aqueous cleavage of the Si-O bond of Si(OH)-O at a bridgehead of the cage Si(OSiH2O)3SiH (a cluster model of SiO2) by OH⁻, 3 added explicit waters, c(etchant) = 1 mol/L, along the associative path
functional: LC-ωPBE-D3(BJ)/SMD//B3LYP-D4
remark: this method missed its lab check
Gibbs free energy of association of the separated reactants into the reactant complex at 25 °C: -11.8 kJ mol⁻¹
free energy of TS1 with respect to the isolated reactants at 25 °C (Si–O formation with 2 H transfers): 51.4 kJ mol⁻¹
ΔG of the adduct intermediate with respect to the separate reactants at 25 °C: 7.7 kJ mol⁻¹
G(TS2) − G(separated reactants) for the Si–O bond-breaking step at 25 °C: 26.5 kJ mol⁻¹
ΔG(separated reactants → product complex) at 25 °C: -17.1 kJ mol⁻¹

SiMe2(NMe2)2 adsorbed on hydroxylated anatase TiO2(001), with 4.7 terminal OH per nm², molecular adsorbate, areal density 0.78 nm⁻²
functional: r²SCAN+rVV10
remark: the real surface's reconstruction is left out; at best metastable, as a reacted form is lower in r2SCAN+rVV10
shortest N-Ti bond length between adsorbate and surface: 2.39 Å
maximum change in Si–N bond length upon adsorption: 0.107 Å
maximum change in C–N bond length upon adsorption: 0.042 Å
maximum change in Si–C bond length upon adsorption: -0.021 Å

polar Pca2₁ HfO$_2$ with anion-site N at 6.25% and charge-compensating O vacancies at 3.12% of the O sites, Hf$_{32}$O$_{58}$N$_4$ supercell, cell shape and volume relaxed to zero stress
functional: DFT-PBEsol
mean static dielectric constant at fixed strain: 25.3
static relative permittivity ε$_r$ along the long axis a at constant strain: 21.1
b-axis static k value at fixed strain: 26.6
static dielectric constant along the polar c axis at fixed strain: 28.2

a shorted capacitor of tetragonal (P4mm) PbTiO3 (001) between Pt(001) electrodes, 17 cation planes thick, ending in PbO, fcc Pt strained to fit the film, single domain, with Ba in place of all the outermost cations at its top interface, polarized away from the top interface, planes counted from the interface that the polarization points away from
functional: r²SCAN+rVV10
remark: not checked against measurements; an interface reacted
mean net Bader charge on the cations of cation layer 7: 1.43 e
mean net Bader charge on the cations of cation layer 8: 2.29 e
mean net Bader charge on the cations of cation layer 9: 1.43 e
mean net Bader charge on the cations of cation layer 10: 2.29 e
mean net Bader charge on the cations of cation layer 11: 1.43 e
mean net Bader charge on the cations of cation layer 12: 2.29 e

SiO2 on Si3N4, N atom (bonded to 3 Si at 1.69 to 1.78 Å; 2.9 Å from the defect's centre; 6.5 Å into the amorphous Si3N4 from the interface) at an N vacancy (charge -1; 4.6 Å into the amorphous Si3N4 from the interface) in a stack
functional: PBEsol ΔSCF on HSE06 geometries
remark: atoms' shifts narrowly missed their lab check; one small model of the interface
E$_B$(N 1s, with defect) − E$_B$(N 1s, same atom without defect): -0.39 eV
initial-state component of the N 1s CLS vs. the same atom in the defect-free cell: -0.27 eV
core-hole screening contribution to the N 1s shift with respect to the same atom in the absence of the defect: -0.12 eV

indium monophosphide (InP), pair made of N substituting for P and the P vacancy (N$_{P}$–V$_{P}$), in the energetically most favorable arrangement on its migration route
functional: DFT-HSE06
remark: a rival form or path lies close; the same calculation in r2SCAN missed its lab check
relaxation volume of the defect with charge +1, electron chemical potential at the VBM: -31.9 Å^3
trace of the relaxation volume tensor for q = +1, E$_F$ at the CBM: -17.7 Å^3

2-atom Cu nanocluster on ML h-BN, lowest-energy structure found, unreacted with the surface
functional: r²SCAN+rVV10
remark: this method missed its lab check
E$_b$/n relative to isolated adatoms (positive = attractive): 1.08 eV
E_(N−1) + E$_1$ − E$_N$ (adsorbed clusters and isolated adatom): 2.16 eV
formation energy per atom with respect to bulk metal: 2.48 eV
average binding energy per atom of the supported cluster, free-atom reference (positive = bound): 1.65 eV

formation of [Cu(C$_3$H$_4$N$_2$)(OH)] and 3 H$_2$O from [Cu(H$_2$O)$_4$]⁺ and C$_3$H$_3$N$_2$⁻ in aqueous solution, ligand, in any protonation state: pyrazole
functional: ωB97M-V/SMD//B3LYP-D4 with 12 explicit outer waters
remark: this method missed its lab check; the method's mean absolute error on like measurements is 1.8 log units
binding constant expressed as log10 K at 25 °C: 10.3
standard molar Gibbs energy of reaction at 25 °C: -58.7 kJ mol⁻¹

zirconium oxide (ZrO$_2$) (space group P4$_2$/nmc), tetragonal structure
functional: DFT-PBEsol
a-axis length: 3.585 Å
c-axis length: 5.179 Å
experiment: a = 3.599, c = 5.159 Å (powder X-ray diffraction)

the reactant complex of the gas-phase addition MoO2Cl2 + N2H4 → MoO(NH2NH)(OH)Cl2, singlet
functional: PW6B95-D3(BJ)//ωB97X-D3(BJ)
remark: not checked against measurements
ΔH_298 with respect to the isolated reactants: -78.5 kJ mol⁻¹

P42/nmc-phase ZrO$_2$ whose cation sites are 6.25% Ga and whose O sites are 1.56% vacant, the vacancies compensating the dopant, 0% biaxial strain relative to the polar phase's (111) plane, lowest-energy orientation for this phase, one Zr$_{30}$Ga$_2$O$_{63}$ SQS cell
functional: DFT (LDA)
remark: the same calculation in r2SCAN+rVV10 missed its lab check
mean static dielectric constant at fixed strain: 37.4
static permittivity normal to the film at fixed strain, with its fourfold axis at about 55° to the film's normal: 36.1
ε$_{min}$^S (static, smallest principal value): 21.0
intermediate principal component of the static permittivity tensor (clamped): 44.2
largest eigenvalue of the static dielectric tensor at fixed strain: 47.0

gaseous NCO, name: the neutral radical of the isocyanato ligand
functional: CCSD(T)//ωB97X-D3(BJ)
first adiabatic ionization energy: 11.68 eV
electron affinity (adiabatic): 3.58 eV

zinc-blende SiGe (space group F-43m), B on Si's site next to a vacancy of Si, an ordered alloy, charge -1, spin 1, about Cs symmetry, nucleus: Ge with 3 Si at 2.42 Å, with the most spin
functional: r²SCAN on HSE06 geometries
remark: the isotropic part lacks core polarization
isotropic ⁷³Ge hyperfine constant: -102 MHz
⁷³Ge dipolar hyperfine constant T (A∥ = a$_{iso}$ + 2T): -6.92 MHz

amorphous InGaO_x (In/Ga = 3/1), O atom (of a hydroxyl; neighbours Ga at 2.12 Å (which has 5 O), In at 2.23 Å (5 O), In at 2.25 Å (5 O); H at 0.989 Å; 0.99 Å from the defect) at interstitial H (charge +1; as a hydroxyl; nearest metals In at 2.4 Å, Ga at 2.6 Å, In at 2.7 Å, In at 2.9 Å and Ga at 3.2 Å), broadening of 1 eV, energy axis shifted so the ZnO peak matches experiment
functional: r²SCAN with a full core hole
remark: such values missed their lab check; a learned potential made the glass
O K-edge absorption onset at a cross section of 0.25 Mb: 533.59 eV
O K-edge XAS centroid (528–548 eV): 539.11 eV
E$_{peak}$ (O K-edge XAS, peak 1 of 3): 535.1 eV
photon energy of O K-edge absorption peak 2 of 3: 537.5 eV
energy of the 3rd of 3 absorption maxima at the oxygen K edge: 539.5 eV

gas-phase reaction Ti(NiPr2)(OMe)3 → TiH(OMe)3 + iPrN=CMe2
functional: r²SCAN-D4//PBE0-D3(BJ)
remark: not checked against measurements
reaction enthalpy change, ΔH$_{rxn}$ (298 K): 167.8 kJ mol⁻¹

HF-induced indium–oxygen bond cleavage in [In(OH)$_3$–OSi(OH)$_3$]⁻ (a molecular model of indium silicate) in aqueous medium, pathway with the entering group first bound to the metal, at 1 M etchant with 3 more explicit waters
functional: LC-ωPBE-D3(BJ)/SMD//B3LYP-D4
remark: this method missed its lab check; the metal has fewer neighbors than in many solids, so may react far more easily than its film; the metal may hold too few waters; ωB97M-V's barriers on metals are below measured ones; forms with a further bridge, which can be much lower, were left out
overall free-energy barrier ΔG‡ (25 °C, largest climb from the reactants or any earlier minimum): 32.8 kJ mol⁻¹
log₁₀(k$_{TST}$/s⁻¹) per bond (25 °C, [etchant] = 1 M): 7.0

the reaction Ta(CH3CH(CH2)CH3)Br4* → Ta(CH3C(CH2)CH3)Br4* + H* on Al-terminated Al3Ta(110)
functional: optB88-vdW//rev-vdW-DF2
remark: this method puts whole depositions too far uphill
reaction energy E$_{rxn}$, non-interacting separate adsorbates: 0.51 eV

gaseous Si(NCO)3⁺, singlet, cation of: tris(isocyanato)silicon
functional: ωB97X-D3(BJ)
Hirshfeld charge q(Si): 0.86 e
Hirshfeld charge on each isocyanato ligand: 0.05 e

amorphous phase of InGaZnO$_4$ (3 K/ps quench), metal with a share of the trapped electrons at an O vacancy holding one H (charge -1; with two electrons trapped on metals)
functional: r²SCAN ΔSCF
remark: not checked against measurements; a learned potential made the glass; some sites may ionize in a larger cell; some sites include a lasting rearrangement of the glass; most sites are probably less stable than at charge +1
1σ scatter in ΔE$_B$(In 3d) over 16 sites where the atom is In: 0.19 eV

wurtzite GaN co-doped with Zn (8.33% of cation sites) and Ti (8.33% of cation sites), (0001) thin film under +2% biaxial strain, one quasirandom Ga$_{40}$Zn$_4$Ti$_4$N$_{48}$ supercell, monodomain state
functional: DFT-r2SCAN
remark: not checked against measurements
C$_{11}$: 304 GPa
C$_{12}$: 107 GPa
C$_{13}$: 94 GPa
C$_{33}$: 313 GPa
C$_{44}$: 92 GPa

uncovered (0001) face of ruthenium, N atom (in C2H6N; bonded to 2 C, and to 2 Ru of the surface; one of 2 alike) of the adsorbed product of the step Ti(NMe2)3* → Ti(NMe2)2* + NMe2* (earlier: Ti(NMe2)4 dissociates at its bond to NMe2), adsorbed at a surface density of 0.99 × 10¹⁴ per cm²
functional: RPBE ΔSCF on r²SCAN+rVV10 geometries
remark: its lab check passed, but had no case like this; the product may have lower forms
N 1s XPS peak position on a Fermi-referenced binding-energy scale calibrated with one measured line: 398.55 eV

bcc Ta(110) / bcc W(110) junction, from bottom to top, strain no more than 2.1%, close-packed rows aligned
functional: DFT-PBEsol
remark: the same calculation in r2SCAN missed its lab check; an idealized interface
work of adhesion between the lower Ta and the upper W: 6.59 J m-2

an In vacancy with added H near the interface of amorphous Al2O3 on amorphous In3GaZn2O8, 2.3 Å into the amorphous In3GaZn2O8 from interface 1
functional: HISS
remark: one site in one model; a metastable level in HSE06; the glass itself may hold the carrier; the same calculation in HSE06 missed its lab check
(0/-1) charge transition level above the VBM of amorphous In$_3$GaZn$_2$O$_8$: 3.14 eV

carbon (C) (space group Fd-3m), ordered alloy formed by replacing 1 out of every 16 C atoms with Sn, F-43m C$_{15}$Sn simulation cell, zero net charge
functional: DFT-r2SCAN
average lattice constant a (per host unit cell): 3.815 Å
ΔV per Sn atom vs. the undoped host: 20.9 Å^3

freestanding (001)-oriented ZrO$_2$ thin film 6 cation layers thick, cut from the ferroelectric orthorhombic Pca2_1 phase, polar axis ∥ c, per 1×2 cell (53 Å²): 2 adsorbed OH⁻ (+P face), 2 adsorbed H⁺ (−P face), 1 Ti_Zr (outermost cation layer, +P face)
functional: PBEsol on r²SCAN+rVV10 geometries
remark: not checked against measurements; sensitive to the arrangement of H
ΔE$_{vac}$(doped) − ΔE$_{vac}$(undoped) with ΔE$_{vac}$ taken as positive minus negative polar face: -0.08 eV

Cu$_2$O(100) with 5.6 bridging OH/nm² (model of native copper oxide), MoCl5 adsorbed on a full inhibitor layer of acetic acid (bound by AcOH + OH* → C2H3O2* + H2O; 5.6 per nm²), slab cell with a surface area of 1.43 nm²
functional: r²SCAN+rVV10
remark: not checked against measurements; its electronic state is in doubt
adsorption energy for molecular (undissociated) adsorption, negative if favorable: -0.95 eV

dissociation of adsorbed CH$_3$CH$_2$OH into adsorbed CH$_2$CH$_2$OH and H on Mo(110)
functional: harmonic transition-state theory on optB88-vdW//rev-vdW-DF2
remark: the same calculation in rev-vdW-DF2 missed its lab check on barriers
log10 of the forward rate coefficient in s⁻¹ at 200 °C: 6.2
log10 of the forward rate coefficient in s⁻¹ at 300 °C: 7.2
log10 of the forward rate coefficient in s⁻¹ at 400 °C: 8.0
base-10 logarithm of the per-site reverse rate constant in s⁻¹ at 300 °C and unit coverages: 3.0
reactive sticking coefficient at 300 °C (log10): -1.5

HfSi2 (space group Cmcm), off-center O on Si's site, the 4c Si site whose nearest neighbor is Si at 2.58 Å
functional: r²SCAN + defect scattering theory
remark: not checked against measurements
Δρ$_0$,avg/c in the dilute limit: 57.6 μΩ cm per at.%
dρ_0,a/dc (c → 0): 32.6 μΩ cm per at.%
b-axis residual resistivity per atomic percent in the dilute limit: 117 μΩ cm per at.%
Δρ$_0$,c per at.% in the dilute limit: 23.2 μΩ cm per at.%

perovskite SrTiO$_3$ supercell of 4 formula units with 1 Ti replaced by Ga and another 1 by Ta, lowest-energy config. found, stress = 0, SG P4, pseudocubic a ≤ b ≤ c
functional: r²SCAN+rVV10
remark: not checked against measurements; functionals disagree on whether it's polar; the cell is polar, so this may be a frozen ferroelectric's response; omits the quantum motion that keeps real SrTiO3 non-polar; includes local shifts around the defects
point-charge polarization with formal ionic charges: 4.4 μC cm⁻²

YRhGe (space group Pnma), DFT-r2SCAN optimised structure, b$_0$ < a$_0$ < c$_0$
functional: DFT-PBEsol
product of bulk resistivity and electron mean free path for current along a, with constant mean free path: 27.4 ×10⁻¹⁶ Ω m²
(ρ₀λ)_b, constant mean free path: 16.6 ×10⁻¹⁶ Ω m²
ρλ along the c axis at constant λ: 26.2 ×10⁻¹⁶ Ω m²
ρ·λ (constant-MFP model, with ρ taken as 3/Tr σ): 22.3 ×10⁻¹⁶ Ω m²

pair of neutral Sc and Cr atoms in vacuum, energy: CM frame, scattering: classical, potential: repulsive part, state: lowest found
functional: scalar-relativistic r²SCAN
remark: not checked against measurements
σ$_m$ at 100 eV: 2.98 Å²
σ$_m$ at 300 eV: 1.81 Å²
σ$_m$ at 1000 eV: 0.973 Å²
σ$_m$ at 3000 eV: 0.467 Å²

magnesium monoxide (MgO), C substituting for O (C$_{O}$), charge +3, spin 1/2, about Cs symmetry, nucleus: O with 6 Mg at 2.07 to 2.15 Å, 2.48 Å from the atom with the most spin
functional: DFT-HSE06
remark: this charge is never the stable one
isotropic part of the ¹⁷O hyperfine tensor: -27.0 MHz
uniaxial hyperfine constant b of the oxygen-17 nucleus (A∥ = a + 2b): -9.39 MHz
¹⁷O C$_Q$: 0.77 MHz
EFG asymmetry (V$_{xx}$ − V$_{yy}$)/V$_{zz}$: 0.07
net spin within the atom's Voronoi cell: 0.055 electrons
integrated s spin density inside the atomic PAW sphere: 0.003 electrons